Simulation summary

r2SCAN gives scandium hafnium nitride (ScHf2N) in P6_3/mmc a cell volume per atom of 18 Å^3/atom.
r2SCAN gives orthorhombic disilver sulfate a cell volume per atom of 14 Å^3/atom. In experiments on Ag2SO4 (Fddd), the volume is 13.40 Å³/atom (diffraction).
rev-vdW-DF2 gives ScSI in Pmmn a cell volume per atom of 29 Å^3/atom.
r²SCAN+rVV10 gives potassium sodium lithium antimonide (K3Na2LiSb2) in P6_3/mmc a cell volume per atom of 36 Å^3/atom.
vdW-DF-cx gives thallium tin fluoride (Tl2SnF4) in Fmm2 a cell volume per atom of 20 Å^3/atom.
PBE predicts that calcium platinum silicide (CaPt3Si2) in P6/mmm has a cell volume per atom of 17 Å^3/atom.
r2SCAN gives Rh3CuH2 in R-3m a cell volume per atom of 10 Å^3/atom.
r²SCAN+D4 predicts that Ge3Te2Se in P3m1 has a cell volume per atom of 26 Å^3/atom.
r2SCAN gives lithium niobium sulfide (Li3NbS4) in I-42m a cell volume per atom of 22 Å^3/atom.
r²SCAN+rVV10 predicts that TiOBr2 in Imm2 has a cell volume per atom of 22 Å^3/atom.
r²SCAN+rVV10 predicts that sodium hexafluorophosphate in R-3 has a cell volume per atom of 15 Å^3/atom. When NaPF6 (Fm-3m) is measured, the volume is 13.79 Å³/atom (diffraction).
r²SCAN+rVV10 gives K4Cu11Se13 in I-42m a cell volume per atom of 22 Å^3/atom.
BEEF-vdW gives calcium indium arsenide (Ca3InAs3) in Cm a cell volume per atom of 27 Å^3/atom.
rev-vdW-DF2 gives PbCl2-type barium dibromide a cell volume per atom of 34 Å^3/atom. Experimentally, BaBr2 (Pnma) has a volume of 33.90 Å³/atom (diffraction).
r2SCAN predicts that calcium metaphosphate in P4_12_12 (nonmagnetic calculation) has a cell volume per atom of 14 Å^3/atom. When CaP2O6 (Cc) is measured, the volume is 13.07 Å³/atom (296 K, diffraction).
r2SCAN predicts that cesium metatitanate in Cmcm has a cell volume per atom of 23 Å^3/atom.
r²SCAN+rVV10 predicts that Ag2AsOF5 in Imm2 has a cell volume per atom of 17 Å^3/atom.
PBEsol predicts that KNb3O7 in Pmmm has a cell volume per atom of 12 Å^3/atom.
PBE gives LaNi2Be3Al6 in P6/mmm a cell volume per atom of 15 Å^3/atom.
r2SCAN predicts that CaNi intermetallic in R-3m has a cell volume per atom of 25 Å^3/atom.
r2SCAN gives LiCaFeN2 in P21/c a cell volume per atom of 11 Å^3/atom.
r2SCAN gives LiAu2Bi in Cmcm a cell volume per atom of 20 Å^3/atom.
r2SCAN predicts that NaAuH3 in C2/m has a cell volume per atom of 11 Å^3/atom.
r2SCAN predicts that cesium tantalum tungsten oxide (CsTaWO6) in R3m has a cell volume per atom of 15 Å^3/atom.